HSE06 gives Li2Ni(PO4)2 (space group Cm) a calculated band gap of 0.75 eV.
HSE06 predicts that Sr2Zn2Sb2O (space group P63/mmc) has a calculated band gap of 1.14 eV.
r2SCAN+rVV10 gives Sr2CaSnO (space group P4/mmm) a calculated band gap of 0.00 eV.
HSE06 predicts that Bi2FeGaO6 (space group P1) has a calculated band gap of 3.26 eV.
HSE06 gives Li5SbSe4 (space group Immm) a calculated band gap of 1.50 eV.
HSE06 predicts that natrotantite (Na2Ta4O11) has a calculated band gap of 5.05 eV. In experiments on Na2Ta4O11 (R-3c), the band gap is 4.3 eV (powder).
HSE06 gives CsRhCdH6 (space group P312) a calculated band gap of 3.40 eV.
r2SCAN+rVV10 gives BaTeS2 (space group Imm2) a calculated band gap of 1.08 eV.
HSE06 gives K3YbSi2O7 (space group P63/mcm) a calculated band gap of 4.55 eV.
HSE06 predicts that Rb2ReF7 (space group C2/c) has a calculated band gap of 3.65 eV.
HSE06 predicts that Cs2Yb2SbP (space group P4mm) has a calculated band gap of 1.59 eV.
r2SCAN+rVV10 predicts that C6H16Cl2GeN8 (space group C2/c) has a calculated band gap of 3.41 eV.
r2SCAN gives TiRh5Ga4 (space group P4/mmm) a calculated band gap of 0.00 eV.
HSE06 predicts that C15H13N5O (space group P-1) has a calculated band gap of 4.85 eV.
HSE06 predicts that Na3Sc3CrTe8 (space group R-3m) has a calculated band gap of 0.00 eV.
r2SCAN gives Zn4MnSe4S (space group Imm2) a calculated band gap of 2.07 eV.